First-principles data

We ran HSE06 hybrid DFT on orthorhombic Ag₂GeTe₂S [Cmc2₁] and found that its theoretical energy gap is 0.64 eV. When Cu2SiS3 (Cc) is measured, the band gap is 2.56 eV (powder). We ran HSE06 hybrid DFT on orthorhombic Cu₂SiS₃ [Cmc2₁] and found that its theoretical energy gap is 2.38 eV. We ran HSE06 hybrid DFT on rhombohedral PbBi₂Po₂S₂ [R3̄m] and found that its theoretical energy gap is 0.52 eV. We ran r2SCAN meta-GGA on trigonal Sc₃Fe₈Al [P3m1] and found that its theoretical energy gap is 0.00 eV. When monoclinic Lu₂Ge₂O₇ (lutetium pyrogermanate) [C2/m] is calculated with HSE06 hybrid DFT, the theoretical energy gap is 5.68 eV. When monoclinic Mg₂HgSe₃ [Cc] is calculated with r2SCAN+rVV10, the theoretical energy gap is 1.73 eV. We ran r2SCAN meta-GGA on cubic Zr₄CN₃ [Pm3̄m] and found that its theoretical energy gap is 0.00 eV. Measurements on HgO (Pnma) find a band gap of 2.21 eV (300 K). When tetragonal mercury(II) oxide is calculated with HSE06 hybrid DFT, the theoretical energy gap is 0.00 eV.